crystal; symmetry; system; method; remark; computed VBM–CBM gap [eV]; measured
AuC₂GaTi₄; P6̄m2; -; HSE06 hybrid DFT; -; 0.0; -
Sc4MgZn3Sn4; Imm2; -; DFT-LDA; -; 0.0; -
NaLi3Sr2Te4; Cm; -; HSE06 hybrid DFT; -; 3.3; -
Cd₂SeTe; I4̄2d; under 0.5 GPa pressure; HSE06 hybrid DFT; -; 1.4; -
YGaF6; Fm-3m; +2% biaxial strain in the (001) plane; TASK; -; 9.6; -
AlGaN₂; P4/mmm; -; mBJ; -; 2.7; -
Ga₂N₄SiZn; I4̄2m; with the lattice vectors of ZnGa₂GeN₄; GW (G0W0@HSE06); -; 4.1; -
Na5AuO2Te; P4/mmm; -; HSE06 hybrid DFT; -; 2.4; -
InPbSb; P63mc; -; WC; -; 0.0; -
Na3VS3Se; R3m; on the lattice of Ag3VS3Se; r2SCAN meta-GGA; -; 1.9; -
MnGa₂S₄ (manganese thiogallate); I4̄; -; HSE06 hybrid DFT; -; 3.3; band gap 3.75 eV (single crystal, along c, spectroscopic ellipsometry)
SrCaZn4Bi4; C2/m; -; HSE06 hybrid DFT; -; 0.0; -
AuIn₄Ni; P4/mmm; -; HSE06 hybrid DFT; -; 0.0; -
C₂GeSi; P6̄m2; [11̄00] axis strained uniaxially by +0.5%; TASK; -; 2.3; -
Ba2AsTaO6; Fm-3m; -; DD-RSH-CAM; -; 3.9; -
In2Ga4AlP7; Imm2; -2% uniaxial strain along [100]; HSE06 hybrid DFT; -; 2.0; -
Al₃As₆BiGa₂; P3m1; -; HISS; -; 0.5; -
AlC₄Nb₆Ru; P6̄m2; -; SCAN+rVV10; -; 0.0; -
S₂Sb₄Se₃Te; Pm; -; TPSSh; -; 0.5; -
InTe (indium monotelluride); C2/m; -; HSE06+D3(BJ); -; 0.8; InTe (tetragonal TlSe-type, I4/mcm): band gap 0.4 eV (77 K, scanning tunnelling spectroscopy)
As₄Ga₂In₃Sb; R3m; under 3 GPa pressure; optPBE-vdW; -; 0.0; -
Ba₃Lu₄O₉; R32; +3.6% shear, axes [112̄0] and [11̄00]; DSH; -; 6.0; unstrained Ba3Lu4O9 (R3): band gap 5.64 eV (powder, diffuse reflectance)
FNbO₃Rb₂; I4mm; -; HSEsol; -; 2.9; -
BaF₃Fr; Pm3̄m; -; HSE06 hybrid DFT; -; 6.9; -
CsLiNaS₄Ta; I4̄; under 2 GPa pressure; vdW-DF3-opt2; -; 2.5; -
BiGa₂In₂P₃; Cmm2; -; r²SCAN+rVV10; -; 0.0; -
Al₂HfRu; F4̄3m; with the lattice vectors of TiRuAl₂; GLLB-SC; -; 0.8; -
Al2GaN2As; P3m1; -; HSE06 hybrid DFT; -; 0.0; -
Mg₆NiPd₄Pt; I4/mmm; [001] axis strained uniaxially by +1.6%; rMS-RPBEl; -; 0.0; -
Ba₄CuFeO₆; C2/m; -; sX-LDA; doubtful; 0.0; -
TiCoCuGa; F-43m; at 4 GPa; PBEsol+SOC; -; 0.0; -
C₂N₂NbTi₃; P4mm; -; HISS; -; 0.0; -